CaMg4Ag2 [P4_2/mnm, no. 136], neutral N at an interstitial site, supercell of 28 atoms; PBEsol; density of electronic states g(E) within roughly 0.4 eV on either side of the Fermi level 0.407 states/eV per atom
VZn3Ga3 [R-3m, no. 166], neutral Zn-on-vanadium antisite defect, 28-atom simulation cell, with respect to the elemental phases; PBEsol; E_form 2.62 eV
Rh4Zn2SnSi [P4/mmm, no. 123], neutral Rh vacancy, 32-atom simulation cell, with respect to the elemental phases; PBEsol; E_form 1.41 eV
MnPdCu4 [F-43m, no. 216], neutral Cu vacancy, 24-atom simulation cell, with respect to the elemental phases; HSE06 (remark: doubtful: it includes the strain energy of another functional's geometry); E_form 0.49 eV
NaO2Cl [C2/c], Se substituting for Cl, 1 in 6; revM06; calculated largest E_g near the Fermi energy 4.101 eV; calculated gap between the highest occupied and lowest unoccupied levels 4.101 eV; total spin moment m_s of the cell 1 Bohr magnetons; maximum site-projected spin moment 0.389 Bohr magnetons
RhPtNi2(100) slab [I-4m2, no. 119], 5.5 Å thick; PBEsol; total magnetic moment per atom 0.56 Bohr magnetons per atom
CdC2O4 [P21/c], Si substituting for C, 12.5% Si; TPSSh; calculated largest E_g near the Fermi energy 3.910 eV; calculated gap between the highest occupied and lowest unoccupied levels 3.910 eV
filled skutterudite YRu4P12; PBEsol; density of electronic states g(E) within roughly 0.4 eV on either side of the Fermi level 0.184 states/eV per atom
Pb3SnS4 [P-1, no. 2], neutral S-on-Sn antisite defect, supercell of 32 atoms; r2SCAN+SOC; calculated largest E_g near the Fermi energy 0.634 eV; calculated gap between the highest occupied and lowest unoccupied levels 0.634 eV
Sc2AsS(11-20) slab [R-3m, no. 166], 5.6 Å thick; PBEsol; work function φ 3.74 eV
K2Al2O3F2 [C2/m, no. 12]; HSE06; lattice parameter a 11.29 Å; lattice constant b 8.197 Å; c 6.150 Å; conventional unit-cell parameter β 91.64 degrees [lab value: a = 11.217, b = 8.164, c = 6.123 Å (cell quoted from ICSD 421736, on the paper's own axes)]
Cu2SiTe3 [Cm, no. 8], neutral Cu-on-Si antisite defect, supercell of 30 atoms; r2SCAN; density of electronic states g(E) within roughly 0.4 eV on either side of the Fermi level 0.327 states/eV per atom